When a (001) slab of Br4HgTl2 in C2/m (thickness t = 14.8 Å) is calculated with DFT-PBEsol, the VBM depth below vacuum is 5.7 eV. We ran DFT-PBEsol on GaRh3 in Pm-3m and found that its atomic volume is 14 Å^3/atom. We ran DFT-HSE06 on neutral He in an interstitial position in Al8RhY2 in P4/mmm (periodic cell with 33 atoms) and found that its N(E) within ~0.4 eV of E_F is 0.238 states/eV per atom. When a (10-10) slab of Co5Ni in P-62m (thickness t = 7.4 Å) is calculated with r²SCAN+rVV10, the N(E) within ~0.2 eV of E_F is 0.828 states/eV per atom and the largest atomic spin magnetic moment is 2.112 μB. When NbRh8 in I4/mmm is calculated with DFT-HSE06 (remark: doubtful: it includes the strain energy of another functional's geometry), the E_f is -0.3 eV/atom. We ran DFT-HSE06 on GaNZr2 in R-3m and found that its Debye characteristic temperature from elastic data is 475.1 K. When Zr at the Zn position in CN2Zn in C2 (sublattice concentration 1/8) is calculated with DD-PBE0, the theoretical largest gap near E_F is 3.279 eV and the theoretical energy gap between occupied and unoccupied states is 3.279 eV. Measurements on undoped CN2Zn (I-42d) find a band gap of 4.32 eV (indirect gap). We ran r²SCAN-L on a neutral Nb-on-Si antisite in C3NbSiW in P3m1 (periodic cell with 24 atoms) (remark: doubtful: the average over energy may be far from the value at the Fermi level itself, and can even change the other way) and found that its N(E) within ~0.4 eV of E_F is 0.413 states/eV per atom. We ran DFT-PBEsol on Bi at the P position in Ca5P2Sb in Fmmm (sublattice concentration 1/8) and found that its N(E) within ~0.4 eV of E_F is 0.293 states/eV per atom. We ran DFT-HSE06 on a (100) slab of HgSTe4Zn4 in Imm2 (thickness t = 8.5 Å) and found that its E_surf is 0.2 J/m2. When NbS7SeSn3 in P3m1 is calculated with r²SCAN+D3(BJ), the N(E) within ~0.4 eV of E_F is 0.186 states/eV per atom. We ran DFT-HSE06 on the neutral Ca vacancy (14-fold site) in Ca5InSi2 in Fmmm (periodic cell with 32 atoms) and found that its N(E) within ~0.4 eV of E_F is 0.559 states/eV per atom. When the (001) surface of AcBr2I in Cmcm (9.5 Å film) is calculated with DFT-r2SCAN, the VBM depth below vacuum is 7.0 eV. We ran DFT-PBEsol on a (010) slab of AgInSeTe in Cc (thickness t = 8.8 Å) and found that its E_surf is 0.3 J/m2. When Ge at the Nb position in cation-ordered rock-salt Li3NbO4 (sublattice concentration 1/4) is calculated with DD-r²SCANH, the theoretical largest gap near E_F is 4.958 eV, the theoretical energy gap between occupied and unoccupied states is 0.000 eV, the total spin moment m_s of the cell is 1 μB and the largest atomic spin magnetic moment is 0.263 μB. We ran DFT-r2SCAN on a (11-20) slab of Ba2CuLiP2 in P-6m2 (thickness t = 6.4 Å) and found that its conduction band minimum below the vacuum level is 2.2 eV.